Computed values

1. ZnAl2Se4 [R3m]: vdW-DF3-opt2 (remark: doubtful: it includes the strain energy of another functional's geometry) heat of formation -0.74 eV atom⁻¹
2. Ca2CoTeO6 [P21/c], spins ferromagnetic: DFT (PBEsol) maximum spin magnetic moment on a single atom 2.524 μB; vs observed: Ca2CoTeO6 (P21/c): ordered moment 2.37 μB (for Co, 2.2 K, neutron powder diffraction)
3. SrCd2Sb2 [P-3m1, no. 164]: r2SCAN meta-GGA elastic modulus C33 67.85 GPa, elastic modulus C44 14.81 GPa, VRH Poisson's ratio 0.289, longitudinal wave velocity of the polycrystalline aggregate 3.431 km s⁻¹, transverse elastic wave velocity in the polycrystal 1.868 km s⁻¹, θD from the mean sound velocity 197.9 K
4. spinel CdGa2O4, at 4 GPa: HSE06 hybrid DFT computed E_gap 3.54 eV; vs observed: CdGa2O4 (Fd-3m) at ambient pressure: band gap 3.5 eV (powder, diffuse reflectance)